Calculated properties

ordered In0.5Al1.5NAs [Cm], at 3 GPa | r²SCAN | mean atomic volume: 16.5 A^3/atom
Sc3IrO6 [R-3], +0.5% biaxial strain in the (0001) plane | r²SCAN | mean atomic volume: 11.9 A^3/atom
ordered BiSbS0.5Te2.5 [R3m] | rev-vdW-DF2 | mean atomic volume: 32.1 A^3/atom
Y2FeC2 [C2/m], spins alternating (100) planes | PBEsol | mean atomic volume: 15.1 A^3/atom
LiAgAuTaTe4 [P222] | PBEsol | mean atomic volume: 31.4 A^3/atom
MoO2 (molybdenum dioxide) [Pa-3] | SevenNet-l3i5 (machine-learned potential) | mean atomic volume: 11.2 A^3/atom; vs experiment: MoO2 (P21/c): volume 10.83 Å³/atom (diffraction)
PbCd4Se5 [Imm2], -1.5% uniaxial strain along [001] | r²SCAN | mean atomic volume: 30.7 A^3/atom
Nb5Ir [Cmmm], at 4 GPa | PBEsol | mean atomic volume: 16.5 A^3/atom
HgMoO4 (mercury(II) molybdate) [P2/c] | r²SCAN | mean atomic volume: 13.1 A^3/atom; vs experiment: HgMoO4 (C2/c): volume 13.58 Å³/atom (diffraction)
AuVF6 [R-3] | PBEsol+U | mean atomic volume: 13.0 A^3/atom
InBr [Cmcm], -1.5% biaxial strain in the (010) plane | PET-OMAD-S+D3(BJ) (machine-learned potential) | mean atomic volume: 28.1 A^3/atom; vs experiment: unstrained InBr (Cmcm): volume 32.67 Å³/atom (diffraction)
BaMnO3 (barium manganite) [P-3m1] | PBEsol (remark: not the ground state) | mean atomic volume: 12.2 A^3/atom; vs experiment: BaMnO3 (P63/mmc): volume 13.54 Å³/atom (diffraction)